| Crystal | Symmetry | Case | Method | Calculated Eg [eV] | experiment |
|---|---|---|---|---|---|
| Cs2Pt intermetallic | P63/mmc | - | HSE06 | 2.61 | - |
| aluminum scandium nitride (AlSc2N3) | Immm | - | LDA | 0.42 | - |
| Cs2NaScI6 | Fm-3m | - | PBE | 2.16 | optical gap = 3.1 eV (powder, diffuse reflectance) |
| potassium iodide (KI) | - | nanosheet | HSE06@PBE | 4.96 | - |